{"compound": "tetragonal Mg2Rh2Zn", "space_group": "No. 127", "method": "DFT-PBEsol", "V/N [Å3/atom]": 15.9}
{"compound": "Zr4Ru3Rh", "space_group": "Amm2", "method": "PET-OMAD-S (machine-learned potential)", "V/N [Å3/atom]": 17.2}
{"compound": "monoclinic Rb3NaAu2Sb2", "space_group": "No. 6", "method": "DFT (r2SCAN)", "V/N [Å3/atom]": 35.1}
{"compound": "tetragonal ScNbGe", "space_group": "No. 129", "method": "r2SCAN+SOC", "V/N [Å3/atom]": 19.0}
{"compound": "orthorhombic Ba2SrCaS4", "space_group": "No. 65", "method": "PET-OMat-S (machine-learned potential)", "V/N [Å3/atom]": 30.0}
{"compound": "L10 iron platinum", "method": "DFT (r2SCAN)", "V/N [Å3/atom]": 14.0, "experiment": "volume 13.70 Å³/atom (diffraction)"}
{"compound": "monoclinic Al2Si2O7", "space_group": "No. 12", "method": "DFT (r2SCAN)", "V/N [Å3/atom]": 9.8}
{"compound": "Ba4Al", "space_group": "I4/m", "method": "DFT-PBEsol", "V/N [Å3/atom]": 47.4}
{"compound": "rhombohedral Al5P2Sb3", "space_group": "No. 160", "method": "PET-OMat-S+D3(BJ) (machine-learned potential)", "V/N [Å3/atom]": 25.3}
{"compound": "bcc tantalum", "method": "WC", "V/N [Å3/atom]": 17.7, "experiment": "volume 18.06 Å³/atom (diffraction)"}
{"compound": "tetragonal Au2AgAl", "space_group": "No. 123", "method": "PET-OMat-S (machine-learned potential)", "V/N [Å3/atom]": 17.1}
{"compound": "orthorhombic Cd2Hg3S3Se2", "space_group": "No. 44", "method": "DFT (r2SCAN)", "V/N [Å3/atom]": 27.1}
{"compound": "Ca2SiGeO6", "space_group": "Fm-3m", "method": "DFT (r2SCAN)", "V/N [Å3/atom]": 9.7}
{"compound": "tetragonal Ta2NbMo5", "space_group": "No. 139", "method": "DFT (r2SCAN)", "V/N [Å3/atom]": 16.4}
{"compound": "tetragonal Cs5AuBr4", "space_group": "No. 139", "method": "hybrid DFT (HSE06)", "V/N [Å3/atom]": 50.0}
{"compound": "TiPtAu7", "space_group": "Imm2", "method": "EAM (force field)", "V/N [Å3/atom]": 17.0}